{"formula": "Bi2PTe3Br3", "sg": "P31m", "xc": "HSE06 hybrid DFT", "computed bandgap energy [eV]": 1.49}
{"formula": "CuV3O8", "sg": "P-1", "xc": "DFT (PBEsol)", "computed bandgap energy [eV]": 0.20}
{"formula": "Li2BaW2O8", "sg": "P21/c, No. 14", "xc": "HSE06 hybrid DFT", "computed bandgap energy [eV]": 6.53}
{"formula": "Bi3Te2S2", "sg": "C2/m, No. 12", "xc": "r2SCAN+rVV10", "computed bandgap energy [eV]": 0.00}
{"formula": "rucklidgeite (PbBi2Te4)", "sg": "R-3m, No. 166", "xc": "HSE06 hybrid DFT", "computed bandgap energy [eV]": 0.93, "lab value": "band gap 0.23 eV (an indirect gap, at 17 K, by angle-resolved photoemission, on a single crystal)"}
{"formula": "Ba2Ir2Ge", "sg": "Immm, No. 71", "xc": "r2SCAN meta-GGA", "computed bandgap energy [eV]": 0.00}
{"formula": "La2CuSbSe5", "sg": "Ima2", "xc": "r2SCAN+rVV10", "computed bandgap energy [eV]": 1.22}
{"formula": "Mg2Sb2Te5", "sg": "P-3m1, No. 164", "xc": "r2SCAN+rVV10", "computed bandgap energy [eV]": 0.58}
{"formula": "Ba2InSbSe5", "sg": "Cmc21, No. 36", "xc": "HSE06 hybrid DFT", "computed bandgap energy [eV]": 1.48, "lab value": "band gap 1.92 eV (powder)"}
{"formula": "Tl3VO4", "sg": "Imm2", "xc": "DD-r2SCANH with spin-orbit coupling", "computed bandgap energy [eV]": 3.54}
{"formula": "CoAu2AlO4", "sg": "P-3m1, No. 164", "xc": "HSE06 hybrid DFT", "computed bandgap energy [eV]": 1.66}
{"formula": "Pd2SeI2", "sg": "P41212, No. 92", "xc": "an optimally tuned hybrid with spin-orbit coupling", "computed bandgap energy [eV]": 2.14}
{"formula": "InAl11O17", "sg": "P63/mmc", "xc": "HSE06 hybrid DFT", "computed bandgap energy [eV]": 4.74}
{"formula": "ScHO", "sg": "P21/c", "xc": "HSE06 hybrid DFT", "computed bandgap energy [eV]": 4.76}
{"formula": "HfTa2Fe3Sb3", "sg": "Imm2", "xc": "r2SCAN meta-GGA", "computed bandgap energy [eV]": 0.00}
{"formula": "ZnGeAs2", "sg": "P-4m2", "xc": "HSE06 hybrid DFT", "computed bandgap energy [eV]": 0.19, "lab value": "ZnGeAs2 (chalcopyrite, I-42d): band gap 1.15 eV (300 K)"}
{"formula": "CdGe2Te2Br2", "sg": "P-3m1", "xc": "HSE06 hybrid DFT", "computed bandgap energy [eV]": 0.77}
{"formula": "Tl2LuSc5Te10", "sg": "Pm, No. 6", "xc": "HSE06 hybrid DFT", "computed bandgap energy [eV]": 1.14}
{"formula": "PbHfO4", "sg": "Cmmm, No. 65", "xc": "DD-RSH-CAM with spin-orbit coupling", "computed bandgap energy [eV]": 3.48}
{"formula": "Na2YScSe4", "sg": "R-3m, No. 166", "xc": "HSE06 hybrid DFT", "computed bandgap energy [eV]": 2.45}
{"formula": "Rh2O3", "sg": "Ia-3", "xc": "DD-RSH-CAM with spin-orbit coupling", "computed bandgap energy [eV]": 1.86, "lab value": "Rh2O3 (corundum, R-3c): optical gap 1.22 eV (298 K, indirect, reflectance)"}
{"formula": "CuZn2GaS4", "sg": "P2221, No. 17", "xc": "DD-r2SCANH with spin-orbit coupling", "computed bandgap energy [eV]": 2.66}
{"formula": "SmSbS3", "sg": "Pnma, No. 62", "xc": "HSE06+D3", "remark": "4f levels left out", "computed bandgap energy [eV]": 1.50}
{"formula": "CdInAsS", "sg": "R3m, No. 160", "xc": "HSE06+D3", "computed bandgap energy [eV]": 1.00}
{"formula": "B2OS2", "sg": "R-3m, No. 166", "xc": "HSE06 hybrid DFT", "computed bandgap energy [eV]": 4.05}
{"formula": "ordered SnTe0.8Se0.2", "sg": "I4/m, No. 87", "xc": "r2SCAN+rVV10", "remark": "without spin-orbit coupling", "computed bandgap energy [eV]": 0.00}
{"formula": "FeCo3AlSi", "sg": "P3m1, No. 156", "xc": "r2SCAN meta-GGA", "computed bandgap energy [eV]": 0.00}
{"formula": "NaBaH3", "sg": "Pnma", "xc": "HSE06 hybrid DFT", "computed bandgap energy [eV]": 3.73}
{"formula": "La2WO6", "sg": "Pmn21, No. 31", "xc": "HSE06 hybrid DFT", "computed bandgap energy [eV]": 4.36}
{"formula": "Ir3Te8", "sg": "P2/m, No. 10", "xc": "vdW-DF-cx", "computed bandgap energy [eV]": 0.00}
{"formula": "RbTlIn2TeSe3", "sg": "C2", "xc": "HSE06 hybrid DFT", "computed bandgap energy [eV]": 2.51}
{"formula": "RbKNaAlH2F4", "sg": "P42/mmc, No. 131", "xc": "HSE06 hybrid DFT", "computed bandgap energy [eV]": 7.20}